Calculated properties

Sr2Mn(CO3)F5 (space group P21/c)
functional: r2SCAN+U
MFP above which phonons contribute half of κL at room temperature from the Boltzmann transport equation with r²SCAN+U: 8.2 nm
four-phonon contribution to the total scattering rate of heat-carrying phonons at room temperature (BTE, r2SCAN+U): 14.8 %

ZnWO4 (space group P2/c), temperature: 300
functional: HSE06 hybrid DFT
maximum directional lattice thermal conductivity κ_lat at room temperature (BTE with HSE06 force constants): 5.54 W m-1 K-1
Tr(κL)/3 of the isotope-pure crystal at room temperature from the phonon Boltzmann equation with HSE06: 3.67 W m-1 K-1
relative weight of the four-phonon channel in the scattering of phonons that carry heat, from HSE06-based Boltzmann transport at room temperature: 11.0 %
thermal-conductivity-weighted median phonon mean free path at room temperature from HSE06 BTE calculations: 8.1 nm
κL along a at room temperature (HSE06, BTE): 3.55 W m-1 K-1
BTE-calculated LTC along the b axis at room temperature using HSE06: 1.94 W m-1 K-1
measured: thermal conductivity 3.17 W/(m K) (along b, 300 K, steady-state longitudinal heat flow)

tetragonal Sb3 Si1 Zr2 (space group P-4m2)
functional: r2SCAN meta-GGA
imaginary part of the interband dielectric function averaged over 800–2500 nm: 17.6
average 700–1350 nm optical absorption per particle volume for a small spherical nanoparticle in water: 4.0 μm² per μm³
average 400–700 nm optical absorption per particle volume for a small spherical nanoparticle in water: 9.0 μm² per μm³

monoclinic Mo3 Ti5 (space group C2/m)
functional: r2SCAN+rVV10
rigidity modulus: 45 GPa
Young's modulus of elasticity: 122 GPa

monoclinic Cu1 Pr2 Si1 (space group P21/m)
functional: r2SCAN meta-GGA
formation energy per atom: -0.48 eV/atom

NaScSi2O6 (space group C2/c)
functional: r2SCAN meta-GGA
lattice thermal conductivity along the a axis at room temperature from the Boltzmann transport equation with r2SCAN: 4.09 W m-1 K-1
lattice thermal cond. κ_latt ∥ b (T = 300 K, r2SCAN, Boltzmann eq.): 3.86 W m-1 K-1
lattice thermal conductivity along [001] at room temperature obtained by solving the BTE with r2SCAN force constants: 6.66 W m-1 K-1
phonon mean free path at 50% cumulative lattice thermal conductivity at room temperature (BTE, r2SCAN): 11.8 nm
directionally averaged lattice thermal conductivity κl at room temperature for a monoisotopic composition (Peierls–Boltzmann equation, r2SCAN): 4.87 W m-1 K-1
four-phonon (4ph) share of scattering among the phonons responsible for heat transport at room temperature from the Peierls–Boltzmann equation in r2SCAN: 11.8 %

tetragonal Cd1 La2 O2 (space group I4/mmm)
functional: r2SCAN meta-GGA
remark: the magnetic order is undecided
net magnetization: 0.05 μ_B/atom

orthorhombic Ca3 Pd1 (space group Pnma)
functional: r2SCAN meta-GGA
bulk elastic modulus: 29 GPa

tetragonal Gd1 O4 V1 (space group I41/amd)
functional: Boltzmann equation in r2SCAN+U
remark: without scattering by spins
r2SCAN+U Boltzmann-transport phonon thermal conductivity anisotropy factor (highest/lowest direction) at room temperature: 1.24
κ_lat along the lowest-conductivity axis (T = 300 K, BTE, r²SCAN+U): 7.48 W m-1 K-1
mean phonon thermal conductivity κph at room temperature calculated using r2SCAN with a Hubbard U correction: 8.08 W m-1 K-1
measured: thermal conductivity 9.9 W/(m K) (zircon, single crystal, along a, 300 K, undoped)

trigonal Ac2 O3 (space group P-3m1)
functional: r2SCAN meta-GGA
bulk elastic modulus: 108 GPa

trigonal Al2 Ge2 Sc1 (space group P-3m1), wavelength: 633, thickness: 10
functional: r2SCAN meta-GGA
CIE b*: 0.0
C* value in CIELAB colour space: 2
planar-surface αs: 47 %
visible light transmission (VLT) at 10 nm film thickness: 24 %
energy width of the hyperbolic regime: 0.42 eV
variation of reflectance R with polarisation at 633 nm: 3 points

tetragonal ordered InAs0.25P0.75 (space group I-42m)
functional: r2SCAN with spin-orbit coupling
spin-orbit split-off energy ΔSO (r2SCAN): 0.158 eV
VBM spin splitting (r2SCAN): 0.000 meV
spin splitting at the bottom of the conduction band with the r2SCAN meta-GGA: 0.000 meV
r²SCAN linear spin-splitting constant α_CBM: 0.00 eV Å
Rashba contribution to the spin texture at the conduction band edge (r2SCAN): 0.00 %